Calculated properties

According to r2SCAN+rVV10, Hf<sub>4</sub>CuP (space group P4/mcc) has a cell volume per atom of 17.9 Å^3/atom. According to r2SCAN, Ca<sub>4</sub>HF<sub>8</sub> (space group R-3m) has a cell volume per atom of 12.6 Å^3/atom. According to r2SCAN, Lu3GaZr2F20 (space group P1) has a cell volume per atom of 16.6 Å^3/atom. According to r2SCAN, K<sub>2</sub>HfB<sub>6</sub>O<sub>12</sub> (space group R-3) has a cell volume per atom of 12.1 Å^3/atom. According to PBE, TaCuZn (space group Imma) has a cell volume per atom of 14.4 Å^3/atom. In the lab, Ag2PbO2 (C2/c) shows a volume of 17.30 Å³/atom (diffraction). At the r2SCAN level, Ag2PbO2 (space group C2/c) shows a cell volume per atom of 17.7 Å^3/atom. At the r2SCAN level, MgCo<sub>4</sub>Ge<sub>3</sub> (space group R3) shows a cell volume per atom of 12.4 Å^3/atom. According to r2SCAN, Rb2LiTeBr (space group P4/nmm) has a cell volume per atom of 36.7 Å^3/atom. At the PBE level, ThRhAu (space group P4/nmm) shows a cell volume per atom of 21.3 Å^3/atom. At the r2SCAN level, GeTaN<sub>3</sub> (space group C2/m) shows a cell volume per atom of 11.6 Å^3/atom. In the lab, BaF2 (Fm-3m) shows a volume of 19.86 Å³/atom (diffraction). At the r2SCAN+rVV10 level, barium fluoride (space group P-3m1) shows a cell volume per atom of 19.4 Å^3/atom. At the r2SCAN+rVV10 level, AgSn4As4P (space group R-3m) shows a cell volume per atom of 22.1 Å^3/atom.